Computed values

formula, symmetry, functional, remark, result, observed
CrCoGe, "P63/mmc, hexagonal", r2SCAN, doubtful, V/N 13 Å3/atom, "volume = 12.43 Å³/atom (300 K, diffraction)"
HfZrIr6B, F-43m, rSCAN, -, calculated energy band gap 0.0 eV, -